Formula, Space group, Case, Method, Calculated bandgap [eV], lab value
C4H8N3O4P, P1, at 1.5 GPa, MN12-SX, 4.61, -
Mg4BC, P-3m1, P-3m1 order with 0% unlike pairs, PBEsol+D3, 0.00, -
CaK₂Se₂, "P3̄m1, trigonal", -, GGA-PBEsol, 2.07, -
LaNiAs2, P4/nmm, "+2% biaxial strain in the (001) plane, other dimensions held", HISS+SOC, 0.00, -
Nb₂BiN₆, "C2/m, monoclinic", same cell size and shape as Nb₂BiO₆, GGA-PBEsol, 0.00, -
paraelectric barium aluminate, -, -1.2% biaxial strain parallel to (0001), LDA, 3.95, "BaAl2O4 (P63): optical gap = 6.5 eV (roughly, at 10 K, by ultraviolet excitation spectroscopy, on a powder)"
Y₂ZnSnO₆, "C2/m, monoclinic", -, DD-RSH-CAM, 5.46, -
In₄NP₂Sb, "P3m1, trigonal", -, r²SCAN+rVV10, 0.00, -